DFT results

NaCl-type rubidium hydride was studied in r2SCAN meta-GGA, where its shear modulus (Hill average) equals 8.72 GPa, its Young's modulus (Hill average) equals 21.03 GPa, its elastic constant C11 equals 27.65 GPa, its elastic constant C12 equals 4.06 GPa and its elastic constant C44 equals 7.11 GPa.
Within MACE-MPA-0 (machine-learned potential), Sn2AuCoZr2 [R3m] is found to have a shear modulus (Hill average) of 55.20 GPa, a Young's modulus (Hill average) of 144.1 GPa, an elastic constant C11 of 194.7 GPa, an elastic constant C12 of 95.81 GPa, an elastic constant C13 of 81.61 GPa and an elastic constant C33 of 199.2 GPa.
Cs2HgBiCl6 [P4/mmm] was studied in MACE-MPA-0 (machine-learned potential), where its shear modulus (Hill average) equals 8.01 GPa, its Young's modulus (Hill average) equals 21.38 GPa, its elastic constant C11 equals 58.56 GPa, its elastic constant C12 equals 13.94 GPa, its elastic constant C13 equals 7.81 GPa and its elastic constant C33 equals 29.35 GPa.
Within MACE-MPA-0 (machine-learned potential), Zn3Mg2O5 [R3m] is found to have a shear modulus (Hill average) of 44.25 GPa, a Young's modulus (Hill average) of 118.8 GPa, an elastic constant C11 of 191.8 GPa, an elastic constant C12 of 107.0 GPa, an elastic constant C13 of 80.19 GPa and an elastic constant C33 of 210.3 GPa.
simple cubic tin was studied in PET-OMAD-S (machine-learned potential), where its shear modulus (Hill average) equals 15.55 GPa, its Young's modulus (Hill average) equals 42.24 GPa, its elastic constant C11 equals 120.5 GPa, its elastic constant C12 equals 14.08 GPa, its elastic constant C44 equals 4.51 GPa and its Poisson's ratio (Hill average) equals 0.358. In the lab, Sn (I41/amd) shows a Young's modulus of 50 GPa (293 K, annealed) and a Poisson's ratio of 0.33 (293 K, annealed). In the lab, Sn (β-Sn (white), I41/amd) shows a shear modulus of 19.9 GPa.
Within DFT (PBEsol), sodium bismuth sulfide [R-3m] (at 4.5 GPa) is found to have a shear modulus (Hill average) of 33.25 GPa, a Young's modulus (Hill average) of 85.08 GPa, an elastic constant C11 of 119.9 GPa, an elastic constant C12 of 40.78 GPa and an elastic constant C13 of 46.64 GPa.
Li2BaSe2 [I4/mmm] was studied in r2SCAN meta-GGA, where its shear modulus (Hill average) equals 23.89 GPa, its Young's modulus (Hill average) equals 59.69 GPa, its elastic constant C11 equals 89.87 GPa, its elastic constant C12 equals 8.63 GPa and its elastic constant C13 equals 22.21 GPa.
Within PET-OMat-S (machine-learned potential), ZrGeN2 [R-3m] is found to have a shear modulus (Hill average) of 83.10 GPa, a Young's modulus (Hill average) of 207.6 GPa, an elastic constant C11 of 279.3 GPa, an elastic constant C12 of 73.03 GPa, an elastic constant C13 of 70.66 GPa and an elastic constant C33 of 256.5 GPa.
Within PET-OMat-S (machine-learned potential), Ga2LiNaSe4 [C2221] is found to have a shear modulus (Hill average) of 10.53 GPa, a Young's modulus (Hill average) of 28.00 GPa, a Poisson's ratio (Hill average) of 0.330, a longitudinal speed of sound in a polycrystal of 3.334 km/s, a transverse speed of sound in a polycrystal of 1.679 km/s and an elastic Debye temperature of 186.9 K.
KSb2 [Fd-3m] was studied in MACE-MPA-0 (machine-learned potential), where its shear modulus (Hill average) equals 12.22 GPa, its Young's modulus (Hill average) equals 32.87 GPa, its elastic constant C11 equals 49.78 GPa, its elastic constant C12 equals 28.17 GPa, its elastic constant C44 equals 13.26 GPa and its Poisson's ratio (Hill average) equals 0.345.
Within PET-MAD-S 1.6 (machine-learned potential), Ge5C7 [Cm] is found to have a shear modulus (Hill average) of 98.09 GPa and a Young's modulus (Hill average) of 241.0 GPa.
Ga2AlSb3 [P3m1] was studied in MACE-MPA-0+D3(BJ) (machine-learned potential), where its shear modulus (Hill average) equals 25.85 GPa, its Young's modulus (Hill average) equals 67.35 GPa, its elastic constant C11 equals 99.35 GPa, its elastic constant C12 equals 39.79 GPa, its elastic constant C13 equals 31.75 GPa and its elastic constant C33 equals 106.3 GPa.
galena (lead(II) sulfide) [Fm-3m] was studied in PET-OMat-S (machine-learned potential), where its shear modulus (Hill average) equals 26.30 GPa, its Young's modulus (Hill average) equals 66.95 GPa, its elastic constant C11 equals 121.0 GPa, its elastic constant C12 equals 13.17 GPa, its elastic constant C44 equals 15.54 GPa and its Poisson's ratio (Hill average) equals 0.273. As measured, it has a shear modulus of 32.6 GPa (galena, 293 K), a Young's modulus of 84 GPa (cubic, 293 K, polycrystal average from single-crystal data), a C11 of 124 GPa (300 K), a C12 of 28.9 GPa (galena, 298 K), a C44 of 25 GPa (single crystal) and a Poisson's ratio of 0.27 (polycrystal, PECS sintered).
L12 InMg3 [Pm-3m] was studied in SevenNet-0 (machine-learned potential), where its shear modulus (Hill average) equals 7.02 GPa, its Young's modulus (Hill average) equals 19.83 GPa, its elastic constant C11 equals 50.76 GPa, its elastic constant C12 equals 31.69 GPa, its elastic constant C44 equals 5.70 GPa and its Poisson's ratio (Hill average) equals 0.413.
CrH2 [Fm-3m] was studied in SevenNet-l3i5 (machine-learned potential) (remark: not the ground state), where its shear modulus (Hill average) equals 69.34 GPa, its Young's modulus (Hill average) equals 187.8 GPa, its elastic constant C11 equals 315.9 GPa, its elastic constant C12 equals 164.6 GPa, its elastic constant C44 equals 65.43 GPa and its Poisson's ratio (Hill average) equals 0.354.
Ru4GeSi3 [R3] was studied in DFT (PBE), where its shear modulus (Hill average) equals 95.22 GPa, its Young's modulus (Hill average) equals 246.1 GPa, its elastic constant C11 equals 345.3 GPa, its elastic constant C12 equals 136.0 GPa and its elastic constant C13 equals 112.8 GPa.